Calculated properties

Compound & Symmetry & System & experiment & Theory & Remark & Result \\
\hline
TiZr & Pmma & - & - & MS1 & doubtful & avg. Fermi velocity v_F 2.859 10⁵ m/s \\
In3Al4P7 & R3m & +3.6% uniaxial strain along [1-100], other dimensions held & - & PBEsol+D3(BJ) & - & strain-induced change in total energy 12.16 meV per atom; tension-positive uniaxial stress 4.771 GPa \\
Sc2GaN3 & #156 & - & - & r2SCAN & - & heat of formation -1.4 eV atom⁻¹ \\
α-Co & #194 & uniaxial strain ε = +2% along [1-100] & unstrained Co (P63/mmc): volume = 11.08 Å³/atom (diffraction) & HSE06 & doubtful: it relaxed to a cell whose proportions differ from the given one's by over 8% & cell volume per atom 12 Å^3/atom \\